MS2 gives RuSe2 (Pa-3) a theoretical least direct gap of 0.93 eV.

optB88-vdW predicts that MoBr₃ (Pmmn) has a spin moment of Mo of 1.56 μB.

As measured, InSb (F-43m) has a = 6.479 Å (zincblende). r²SCAN+rVV10 gives zinc-blende InSb a lattice constant a of 6.522 Å.

In the lab, Cs2ZnGe3Te8 (P212121) shows a = 8.134, b = 13.114, c = 18.826 Å (293 K, diffraction, on the paper's own axes). PBEsol predicts that Cs₂ZnGe₃Te₈ (P2₁2₁2₁) has a lattice constant a of 8.105 Å, a lattice constant b of 12.918 Å and a lattice constant c of 18.635 Å.

In the lab, BaTm2ZnO5 (Pnma) shows a = 12.255, b = 5.678, c = 7.019 Å (diffraction, on the paper's own axes). PBEsol gives BaTm₂ZnO₅ (Pnma) a lattice constant a of 12.102 Å, a lattice constant b of 5.609 Å and a lattice constant c of 6.934 Å.

Experimentally, CrCl2 (Pnnm) has a volume of 23.00 Å³/atom (diffraction). r²SCAN predicts that CrCl₂ (Pnnm) has a volume of 23.2 Å³/atom.

rev-vdW-DF2 predicts that PrAlO3 (R-3c) has an elastic constant C33 of 404 GPa, an elastic constant C44 of 122 GPa and an elastic constant C66 of 110 GPa.

In the lab, Os2Si3 (Pbcn) shows a = 11.094, b = 8.927, c = 5.551 Å (diffraction, on the paper's own axes). r²SCAN gives Os₂Si₃ (Pbcn) a lattice constant a of 11.193 Å, a lattice constant b of 8.964 Å and a lattice constant c of 5.594 Å.

BLYP predicts that 1:2 ordered perovskite Ba₃MgTa₂O₉ has a formation energy of -3.14 eV/atom.

When CdO (Fm-3m) is measured, the zone-centre TO phonon is 32.5 meV. BEEF-vdW predicts that B1 CdO has a TO phonon at Γ of 228 cm⁻¹.

When AgNbO3 (Pbcm) is measured, a = 5.546, b = 5.603, c = 15.636 Å (292 K, diffraction, on the paper's own axes). MS2 predicts that AgNbO3 (Pbcm) has a lattice constant a of 5.561 Å, a lattice constant b of 5.630 Å and a lattice constant c of 15.541 Å.

BLYP predicts that rock-salt CaTe has an elastic constant C33 of 70.7 GPa, an elastic constant C44 of 19.5 GPa and an elastic constant C66 of 19.5 GPa.